{"compound": "Cs3SeO4F", "space_group": "P-43m", "method": "DD-RSH-CAM", "computed E_g (direct) [eV]": 9.071}
{"compound": "YScIn2N4", "space_group": "Pmm2", "system": "-3% axial strain in the [001] direction", "method": "evGW0@r2SCAN", "computed E_g (direct) [eV]": 2.785}
{"compound": "AgGaSSe", "space_group": "I212121", "lab value": "AgGaSSe (alloy, I-42d): band gap 2.33 eV (nanostructure, UV-vis absorption edge extrapolation)", "method": "DFT-HSE06", "computed E_g (direct) [eV]": 1.874}
{"compound": "LiO", "space_group": "P42/mnm", "system": "-3% biaxial strain in the (001) plane", "lab value": "unstrained LiO (P63/mmc): optical gap 3.0 eV (powder, 295 K, UV/Vis diffuse reflectance)", "method": "RS-DDH", "computed E_g (direct) [eV]": 7.956}
{"compound": "B4AlP3As2", "space_group": "R3m", "method": "DFT-HSE06", "computed E_g (direct) [eV]": 2.337}
{"compound": "MgCd4O5", "space_group": "I-4", "system": "[001] axis strained by -2.25%, remaining dimensions unchanged", "method": "PBEsol+D3(BJ)", "computed E_g (direct) [eV]": 0.254}
{"compound": "As4Se5", "space_group": "P21/m", "system": "6 GPa", "method": "r2SCAN50", "computed E_g (direct) [eV]": 3.635}
{"compound": "Ba2SrWO6", "space_group": "Fm-3m", "method": "DD-r2SCANH", "computed E_g (direct) [eV]": 5.260}
{"compound": "CuGaBr4", "space_group": "I-4", "method": "DFT-r2SCAN", "computed E_g (direct) [eV]": 2.121}
{"compound": "MgZn4Te5", "space_group": "I-4m2", "method": "DFT (LDA)", "computed E_g (direct) [eV]": 1.396}
{"compound": "SnSbO2I", "space_group": "I4mm", "method": "GW (G0W0 from PBEsol)", "computed E_g (direct) [eV]": 2.368}
{"compound": "Ba2Sr2AsSbCl2", "space_group": "P2/m", "method": "DD-RSH-CAM", "computed E_g (direct) [eV]": 1.970}
{"compound": "indium tantalate", "space_group": "C2/m", "system": "+1.5% axial strain in the [010] direction", "method": "DFT-HSE06", "computed E_g (direct) [eV]": 5.721, "energy difference ΔE with respect to the unstrained lattice [meV atom⁻¹]": 2.301, "uniaxial stress (tension positive) [GPa]": 3.444}
{"compound": "Sn2Sb2STe4", "space_group": "P-3m1", "method": "DFT-HSE06", "computed E_g (direct) [eV]": 0.353, "hole effective mass m_h* harmonically averaged over directions [m₀]": 0.093}
{"compound": "La2O3", "space_group": "R-3", "lab value": "La2O3 (C-form, Ia-3): optical gap 5.6 eV (film, onset of strong absorption, UV absorption edge)", "method": "HISS", "computed E_g (direct) [eV]": 5.866}
{"compound": "Rb3KSe2", "space_group": "P-4m2", "system": "lattice fixed to that of Rb3KS2", "method": "DFT-HSE06", "computed E_g (direct) [eV]": 2.975}